| Compound | Space group | lab value | Functional | Remark | Magnetic moment per atom [Bohr magnetons per atom] |
|---|---|---|---|---|---|
| GaCoLiH5 | P21/m | - | r2SCAN | - | 0.0 |
| CrPb2I6 | P-1 | - | r²SCAN+rVV10 | - | 0.0 |
| ordered In0.5Al0.5SiO3 | Fmm2 | - | r2SCAN | - | 0.0 |
| UThN2 | I41/amd | - | r2SCAN | - | 0.0 |
| YGaB2O6 | R-3 | - | r2SCAN | - | 0.0 |
| Sc2GdB6 | P6/mmm | - | r2SCAN | - | 0.8 |
| Sn3IrCa | P3121 | - | PBE | - | 0.0 |
| AuCdNaO2 | C2/m | - | r²SCAN+rVV10 | - | 0.0 |
| AgTlI2 | I4/mcm | - | HSE06+D3 | - | 0.0 |
| ordered Rb0.5Na0.5CoO2 | I-4 | - | r2SCAN | - | 0.0 |
| VCoCl6 | R-3 | - | r²SCAN+U+rVV10 | the magnetic order is undecided | 0.0 |
| CdAgNaSe2 | P3m1 | - | r2SCAN | - | 0.0 |
| ordered Ba0.5Ca0.5Mg | P4/mmm | - | r2SCAN | - | 0.0 |
| RbPdCrF6 | P4/nmm | - | r²SCAN+U | - | 0.6 |
| RbLiTeO3 | R3 | - | PBE | - | 0.0 |
| Co2Ge | Pnma | - | r2SCAN | - | 0.6 |
| Ti6YCl16 | P-3m1 | - | r²SCAN+rVV10 | the magnetic order is undecided | 0.0 |
| RbClO4Ne | Cmcm | - | r2SCAN | - | 0.0 |
| ZrICl | C2/m | - | r²SCAN+rVV10 | - | 0.0 |
| Ta3S4 | P-3m1 | - | r²SCAN+rVV10 | - | 0.0 |
| PtMgGd | P-62m | saturation moment per atom = 2.407 μB (saturation magnetization) | PBE | - | 0.0 |
| BaGeSb | Cmcm | - | r²SCAN+rVV10 | - | 0.0 |
| LuThRu | Pnma | - | r2SCAN | - | 0.0 |
| PtXeF6 | P-1 | - | r²SCAN+D4 | - | 0.0 |